Computed values

| Formula | Symmetry | Case | lab value | Theory | Remark | Formation energy [eV/atom] |
|---|---|---|---|---|---|---|
| VZr2N3 | C2/m | - | - | DFT-PBEsol | - | -1.6 |
| B6NSb5 | P3m1 | - | - | AM05 | doubtful: it includes the strain energy of another functional's geometry | 0.6 |
| WO3 | P-421m | - | WO3 (monoclinic, P21/c): formation enthalpy -842.7 kJ/mol (298 K) | DFT-r2SCAN | - | -2.3 |
| ZrN | P63/mmc | - | ZrN (Fm-3m): formation enthalpy -87 kcal/mol (298 K) | LAK | - | -1.8 |
| SnMgN2 | R3m | - | - | PET-MAD-S 1.6 (machine-learned potential) | - | -0.4 |
| SnZrSe4 | P-3m1 | - | - | r²SCAN+D3(BJ) | - | -1.0 |
| FeLaO3 | R-3c | - | FeLaO3 (Pnma): formation enthalpy -1351 kJ/mol, or -2.801 eV/atom (compiled experimental thermochemistry) | DFT-PBEsol | - | -2.5 |
| M'-YTaO4 | P2/c | - | formation enthalpy -2067 kJ/mol (M' monoclinic, powder, 298 K, oxide melt solution calorimetry with literature oxide enthalpies) | DFT-PBE | doubtful: it includes the strain energy of another functional's geometry | -3.3 |
| Ga2GeSiO7 | Cm | - | - | DFT-PBEsol | - | -2.1 |
| Nb2PbCaO6 | Amm2 | - | - | DFT (LDA) | doubtful: it includes the strain energy of another functional's geometry | -2.7 |
| HfSiC2 | P63mc | - | - | DFT-r2SCAN | doubtful: it includes the strain energy of another functional's geometry | -0.2 |
| hexagonal La2O3 | P-3m1 | - | formation enthalpy -1790 kJ/mol (298 K, thermochemical tables) | DFT-PBE | doubtful: it includes the strain energy of another functional's geometry | -3.4 |
| BaRh2Ge2 | I4/mmm | - | - | MACE-MPA-0 (machine-learned potential) | - | -0.8 |
| VTi2HfO8 | Pmmm | - | - | DFT-PBEsol | doubtful: it includes the strain energy of another functional's geometry | -3.0 |
| WO2Se | P4/mmm | - | - | DFT-PBE | - | -1.4 |
| SbMnO3 | P63/mmc | - | - | DFT-PBE | doubtful: it includes the strain energy of another functional's geometry | -1.3 |
| Cd2SbCl | R3m | - | - | PET-OMat-S (machine-learned potential) | - | -0.4 |
| Li2SbAsO6 | R-3 | R-3 order with 0% unlike pairs | - | SCAN | - | -1.8 |
| Co3MgO4 | Amm2 | - | - | DFT-r2SCAN | not the ground state | -1.5 |
| PdCoFe2 | P4/mmm | - | - | MACE-MPA-0 (machine-learned potential) | - | 0.0 |
| Zr2CaBaO6 | Cmmm | - | - | DFT-PBE | - | -3.2 |
| Mo3IrCuAl3 | P3m1 | - | - | DFT-PBE | doubtful: it includes the strain energy of another functional's geometry | -0.1 |
| WTeO6 | P4/mmm | - | - | DFT-PBEsol | - | -1.5 |
| Ir2CoAl | P3m1 | - | - | DFT-PBEsol | - | -0.2 |
| Sn2SSe | R-3m | - | - | optB88-vdW | - | -0.5 |
| ZrHfBa2O6 | P4/mmm | - | - | DFT (LDA) | - | -3.7 |
| TaNbC | P3m1 | - | - | r²SCAN+rVV10 | doubtful: it includes the strain energy of another functional's geometry | -0.7 |
| SiO2 | C2/c | - | SiO2 (alpha, P3121): formation enthalpy -910.94 kJ/mol, or -3.1471 eV/atom (298 K) | MACE-MPA-0 (machine-learned potential) | - | -3.0 |
| Nb3TaCN3 | Pmm2 | - | - | PET-OMat-S (machine-learned potential) | - | -0.8 |
| Zr2PbSrO6 | I4mm | - | - | DFT-PBE | - | -2.9 |
| AgBS2 | I-42d | - | - | DFT-PBE | - | -0.2 |
| InAl4P5 | R3m | - | - | SCAN | - | -0.6 |